SnGeTe4 in P-42c
functional: MACE-MPA-0 (machine-learned potential)
V/N: 37 Å³ per atom

skutterudite LaRu4Sb12
functional: PET-OMAD-S (machine-learned potential)
V/N: 23 Å³ per atom

calcium orthogermanate (Ca2GeO4) in Ama2
functional: PBEsol
V/N: 13 Å³ per atom
expt.: Ca2GeO4 (Pnma): volume = 14.46 Å³/atom (295 K, diffraction)

Sc3Se2S in Immm
functional: r2SCAN
a-axis lattice constant: 3.811 angstrom
lattice constant b: 5.351 angstrom
cell length c: 11.54 angstrom
ρ_calc: 4.584 g cm⁻³
avg. NN distance r_NN: 2.613 angstrom

zinc blende ZnPo
functional: PET-MAD-S 1.6 (machine-learned potential)
formation energy per atom: -0.3 eV/atom

SrMgO4 in C2
functional: HSE06
calculated band gap: 5.0 eV

Zr2Ru3PdSi2Ge in Amm2
functional: HSE06
remark: doubtful: the average over energy may be far from the value at the Fermi level itself, and can even change the other way
near-Fermi-level density of states (DOS, window half-width ≈ 0.2 eV): 0.449 states/eV per atom

triuranium octaoxide (U3O8) in P-31m
functional: MACE-MPA-0 (machine-learned potential)
V/N: 14 Å³ per atom
expt.: volume = 15.12 Å³/atom (diffraction)